Calculated properties

NbVO4 (Cmmm), +2.25% biaxial strain in the (001) plane / PBEsol (remark: not the ground state) / magnetization M 0.0 μB/atom
HgZnS₂ (#156), at a pressure of 2 GPa / MACE-MPA-0 (machine-learned potential) (remark: without LO-TO splitting) / ω_max(Γ) 317 cm⁻¹
TaNb4N5 (Amm2), +2.25% biaxial strain in the (001) plane / PBEsol / calculated VBM–CBM gap 0.0 eV
Pd₄SnN₄ (#215) / PET-OMat-S (machine-learned potential) / ΔEf 1.0 eV per atom
BiVS4 (P-6m2), spins ferromagnetic / PBE / density of states within about 0.4 eV of the Fermi energy 0.685 states/eV per atom / spin polarisation in the vicinity of the Fermi level -10.34 % / maximum site-projected spin moment 0.650 μB
rhombohedral BaTiO3 (R3m), -1.5% uniaxial strain along [0001] / PET-MAD-S 1.6 (machine-learned potential) / cell volume per atom 13 Å³/atom; vs measured: unstrained BaTiO3 (R3m): volume 12.84 Å³/atom (diffraction)
PbSbAsO₆ (#149), +2.4% equibiaxial strain in (0001) / LDA / calculated VBM–CBM gap 1.5 eV
Cu₂MnGaSe₄ (#82) / PBE / density of states within about 0.2 eV of the Fermi energy 0.344 states/eV per atom / spin polarisation in the vicinity of the Fermi level 99.34 % / maximum site-projected spin moment 3.930 μB
V2Sb3O8 (C2/c) / PBE+U / magnetization M 0.2 μB/atom
CuPt-ordered InGaP₂, at a pressure of 1.5 GPa / GW (G0W0 from PBE) / calculated VBM–CBM gap 1.6 eV; vs measured: InGaP2 (R3m) at ambient pressure: band gap 1.8 eV (spontaneously ordered sample, approximate value)
Zn3S2Se (P3m1), +1.2% biaxial strain in the (11-20) plane / PBE+D3(BJ) / direction-averaged hole mass mh (harmonic mean) 0.328 mₑ / strain energy 2.481 meV/atom / mean in-plane stress σ∥ (positive = tensile) 1.593 GPa
Ag₂AlGaSe₄ (#82) / PBE / ΔEf -0.5 eV per atom